FeCo2Pt4 [#166]
functional: PET-OMat-S (machine-learned potential)
C44: 68.67 GPa

SrCa6Pb [#123]
functional: SevenNet-0 (machine-learned potential)
C44: 8.24 GPa

NiAg [#166]
functional: EAM (force field)
C44: 33.48 GPa
isotropic Poisson ratio (VRH): 0.367
polycrystalline longitudinal sound velocity: 4.309 km s⁻¹
speed of sound (shear waves, polycrystal): 1.974 km s⁻¹
Debye temperature (elastic): 271.2 K

Pt [Fm-3m]
functional: GGA-PBE
C44: 69.54 GPa
isotropic Poisson ratio (VRH): 0.392
polycrystalline longitudinal sound velocity: 3.988 km s⁻¹
speed of sound (shear waves, polycrystal): 1.679 km s⁻¹
Debye temperature (elastic): 226.3 K
lab value: C44 77 GPa (fcc), Poisson's ratio 0.38 (fcc, commercial purity), longitudinal speed of sound 3.96 km/s (polycrystal, 293 K), transverse speed of sound 1.67 km/s (298 K), Debye temperature 237 K (calorimetric)

Ir
functional: GGA-PBEsol
C44: 283.7 GPa
lab value: C44 270 GPa (0 K)

Zr4HgGeC2 [#187]
functional: PET-MAD-S 1.6 (machine-learned potential)
C44: 53.24 GPa

Li4In2GaSb [#166]
functional: MACE-MPA-0 (machine-learned potential)
C44: 9.90 GPa

LiCd [#221], at a pressure of 1 GPa
functional: GGA-PBE
C44: 35.39 GPa
isotropic Poisson ratio (VRH): 0.269

MgCd3Zn3Se7 [R3m]
functional: PET-OMat-S (machine-learned potential)
C44: 16.54 GPa
isotropic Poisson ratio (VRH): 0.323
polycrystalline longitudinal sound velocity: 3.863 km s⁻¹
speed of sound (shear waves, polycrystal): 1.977 km s⁻¹
Debye temperature (elastic): 220.5 K

Hf3CrN4 [#221]
functional: r2SCAN meta-GGA
C44: 152.4 GPa
largest single-site spin moment (m_max): 3.361 μB
isotropic Poisson ratio (VRH): 0.229
polycrystalline longitudinal sound velocity: 6.504 km s⁻¹
speed of sound (shear waves, polycrystal): 3.857 km s⁻¹
Debye temperature (elastic): 569.8 K

B2 CoAl [Pm-3m]
functional: r2SCAN+rVV10
C44: 165.9 GPa
isotropic Poisson ratio (VRH): 0.225
polycrystalline longitudinal sound velocity: 7.755 km s⁻¹
speed of sound (shear waves, polycrystal): 4.620 km s⁻¹
Debye temperature (elastic): 681.0 K
lab value: Debye temperature 630 K (calorimetric, adiabatic low-temperature calorimetry)

Li2NbBiO6 [#146]
functional: MACE-MPA-0 (machine-learned potential)
C44: 17.93 GPa
isotropic Poisson ratio (VRH): 0.327
polycrystalline longitudinal sound velocity: 4.556 km s⁻¹
speed of sound (shear waves, polycrystal): 2.308 km s⁻¹
Debye temperature (elastic): 332.4 K

GeSSe [P3m1]
functional: rev-vdW-DF2
C44: 10.03 GPa

CsRbSn2I6 [#123]
functional: PET-OMat-S+D3(BJ) (machine-learned potential)
C44: 3.66 GPa

Ga2PSb [P-4m2], on the lattice of In2PSb
functional: GGA-PBEsol
remark: doubtful
C44: 29.20 GPa
isotropic Poisson ratio (VRH): -0.048
polycrystalline longitudinal sound velocity: 3.503 km s⁻¹
speed of sound (shear waves, polycrystal): 2.533 km s⁻¹
Debye temperature (elastic): 263.1 K

MnSiO3 [#148]
functional: SevenNet-0 (machine-learned potential)
C44: 42.50 GPa
isotropic Poisson ratio (VRH): 0.332
polycrystalline longitudinal sound velocity: 7.834 km s⁻¹
speed of sound (shear waves, polycrystal): 3.933 km s⁻¹
Debye temperature (elastic): 612.0 K

rocksalt ScBi
functional: GGA-PBE
C44: 20.70 GPa
isotropic Poisson ratio (VRH): 0.276
polycrystalline longitudinal sound velocity: 3.613 km s⁻¹
speed of sound (shear waves, polycrystal): 2.011 km s⁻¹
Debye temperature (elastic): 221.1 K

Cr2MnSb3 [P-3m1]
functional: SevenNet-0 (machine-learned potential)
C44: 58.21 GPa
isotropic Poisson ratio (VRH): 0.303
polycrystalline longitudinal sound velocity: 4.128 km s⁻¹
speed of sound (shear waves, polycrystal): 2.193 km s⁻¹
Debye temperature (elastic): 267.1 K

CaZn5 [P6/mmm]
functional: CHGNet 0.3.0 (machine-learned potential)
C44: 15.53 GPa
isotropic Poisson ratio (VRH): 0.372
polycrystalline longitudinal sound velocity: 3.852 km s⁻¹
speed of sound (shear waves, polycrystal): 1.740 km s⁻¹
Debye temperature (elastic): 223.4 K

Cs4TiGeCl12 [R-3m]
functional: PET-OMat-S (machine-learned potential)
C44: 3.93 GPa
isotropic Poisson ratio (VRH): 0.288
polycrystalline longitudinal sound velocity: 2.198 km s⁻¹
speed of sound (shear waves, polycrystal): 1.199 km s⁻¹
Debye temperature (elastic): 124.2 K

PbHfO3 [#221], same cell size and shape as PbTiO3
functional: r2SCAN meta-GGA
C44: 89.11 GPa
isotropic Poisson ratio (VRH): 0.318
polycrystalline longitudinal sound velocity: 6.465 km s⁻¹
speed of sound (shear waves, polycrystal): 3.338 km s⁻¹
Debye temperature (elastic): 482.9 K

TaN [#186]
functional: PET-MAD-S 1.6 (machine-learned potential)
C44: 69.64 GPa
isotropic Poisson ratio (VRH): 0.355
polycrystalline longitudinal sound velocity: 5.541 km s⁻¹
speed of sound (shear waves, polycrystal): 2.629 km s⁻¹
Debye temperature (elastic): 375.9 K

LuGa2AlO6 [R3]
functional: MACE-MPA-0 (machine-learned potential)
C44: 75.77 GPa

YSc2N3 [#164]
functional: GGA-PBE
remark: doubtful
C44: 131.2 GPa
isotropic Poisson ratio (VRH): 0.202
polycrystalline longitudinal sound velocity: 8.596 km s⁻¹
speed of sound (shear waves, polycrystal): 5.253 km s⁻¹
Debye temperature (elastic): 743.0 K